Simulation summary

Calculations on tetragonal Ag₃PSe₄ (I4̄2m, no. 121) with M06-SX yield an onset of strong absorption (10 per μm) of 2.388 eV, a reflectance at 589 nm of 27.33 %, a refractive index at 589 nm of 3.167, an extinction coefficient at 589 nm of 0.262, a refractive index at 193 nm of 2.195 and an extinction coefficient at 193 nm of 1.230.
With LDA, we obtain for hexagonal Sc₂SbSe (P6̄m2, no. 187) a density of states within about 0.2 eV of the Fermi level of 0.482 states/eV per atom and a mean Fermi velocity of 4.034 10⁵ m/s.
Calculations on the monoclinic RuCoNi (1 0 0) surface (C2/m, no. 12) (t_film = 20.9 Å) with LDA yield a density of states within about 0.2 eV of the Fermi level of 1.565 states/eV per atom, a spin polarisation near the Fermi level of -7.97 % and a largest spin moment on one atom of 1.380 μB.
Calculations on cubic TaC with HSE yield a density of states within about 0.4 eV of the Fermi level of 0.249 states/eV per atom.
With HSEsol, we obtain for a slab cut parallel to the (311) plane of Li₂O (thickness ~14 Å, Na replacing the outermost Li atoms) an ionization energy of 3.50 eV.
Calculations on a gallium-for-germanium substitution (GaGe) (next to 1 Ge and 3 Si) in trigonal SnGeSi₄ (P3m1, no. 156) (1 of 6 replaced) with HSE yield a density of states within about 0.4 eV of the Fermi level of 0.066 states/eV per atom.
With OFR2, we obtain for AlB2-type HfB2 (P6/mmm) a density of states within about 0.4 eV of the Fermi level of 0.099 states/eV per atom.
With r²SCAN, we obtain for a nitrogen-for-oxygen substitution (NO) in a sheet of SnO (with 12.5% nitrogen) a density of states within about 0.4 eV of the Fermi level of 0.233 states/eV per atom.
Calculations on a manganese-for-silver substitution (MnAg) in monoclinic AgNCO (P2₁/m, no. 11) (1 of 8 replaced) with HSE06+D3(BJ) yield a theoretical widest gap near the Fermi level of 2.102 eV, a theoretical gap between filled and empty levels of 1.775 eV, a net spin moment of the cell of 4 μB and a largest spin moment on one atom of 3.714 μB.
With HSE, we obtain for a gallium-for-germanium substitution (GaGe) in trigonal Ca₃PdAl₃Ge₂ (P31m, no. 157) (1 of 6 replaced) a density of states within about 0.4 eV of the Fermi level of 0.335 states/eV per atom.
With LDA, we obtain for monoclinic ordered Zn₀.₅Mg₀.₂₅Cd₀.₂₅S₀.₇₅Se₀.₂₅ (Pm, no. 6) (remark: doubtful) a hole mass (harmonic mean over directions) of 0.611 m_e.
Calculations on a slab cut parallel to the (110) plane of TiMnRhGe (thickness ~13 Å, Pb replacing the outermost Ge atoms) with HSE (remark: doubtful: this k-mesh is coarse for a metal) yield a work function of 4.28 eV.
Calculations on clinopyroxene CaFeGe₂O₆ with GGA-PBEsol yield a net moment of 0.40 μB/atom.
Calculations on the hexagonal Au₂SnBi (112̄0) surface (P6̄m2, no. 187) (t_film = 6.7 Å) with r²SCAN yield a density of states within about 0.2 eV of the Fermi level of 0.462 states/eV per atom.
Calculations on Cu substituting for Co (site 2 of 2) in Fe3Co4 (R-3m) (1 in 16) with HSE yield a density of states within about 0.4 eV of the Fermi level of 0.255 states/eV per atom, a spin polarisation near the Fermi level of -19.98 %, a net spin moment of the cell of 65.03 μB and a largest spin moment on one atom of 3.312 μB.
Calculations on neutral antisite calcium on the cobalt sublattice (CaCo) in monoclinic CaCoAsO₄F (C2/c, no. 15) (32-atom simulation cell) with PBEsol+DMFT yield a largest lasting moment of a d shell in the paramagnet of 2.890 μB and a largest instantaneous moment of a d shell of 2.910 μB.
With GGA-PBEsol, we obtain for a zirconium-for-tungsten substitution (ZrW) in trigonal Nb₅WC₃ (P3m1, no. 156) (1 of 4 replaced) a substitution energy of -0.70 eV.
With GGA-PBEsol, we obtain for tetragonal ordered Pd₃PtZn₀.₅Cd₁.₅ (I4mm, no. 107) a density of states within about 0.4 eV of the Fermi level of 0.750 states/eV per atom, a shear modulus (Hill average) of 57.79 GPa, a Young's modulus (Hill average) of 155.9 GPa, a Poisson's ratio (Hill average) of 0.349, a longitudinal speed of sound in a polycrystal of 4.404 km/s and a transverse speed of sound in a polycrystal of 2.119 km/s.
Calculations on the α-FeSi₂ (1 0 1) surface (t_film = 11.9 Å) with r²SCAN yield a work function of 4.58 eV. In the lab, FeSi2 (Cmce) shows a work function of 4.7 eV (film, ultraviolet photoelectron spectroscopy).
With r²SCAN, we obtain for a rhodium-for-cobalt substitution (RhCo) in hexagonal MnCoGe (P6₃/mmc, no. 194) (1 of 12 replaced) a density of states within about 0.4 eV of the Fermi level of 0.460 states/eV per atom, a spin polarisation near the Fermi level of -7.82 %, a net spin moment of the cell of 51.86 μB and a largest spin moment on one atom of 3.696 μB.
Calculations on a neutral As vacancy in Hf2AsP (R3m) (52-atom cell) with HSE yield a density of states within about 0.4 eV of the Fermi level of 0.202 states/eV per atom.
With optB88-vdW, we obtain for a neutral Hf-on-In antisite in HfPd2In (P4/mmm) (32-atom cell, from the pure elements) (remark: doubtful: it includes the strain energy of another functional's geometry) a defect formation energy of -0.28 eV.
With r2SCAN+SOC, we obtain for the (110) surface of PdSn (Pnma) (5.0 Å film) a theoretical band gap of 0.00 eV. When bulk PdSn (B31, Pnma) is measured, the band gap is 0 eV (a metal, no gap).
Calculations on Ta substituting for Ag in chalcopyrite AgInSe2 (I-42d) (1 in 8) with SCAN+rVV10 (remark: doubtful: it includes the strain energy of another functional's geometry) yield a substitution energy of 2.44 eV.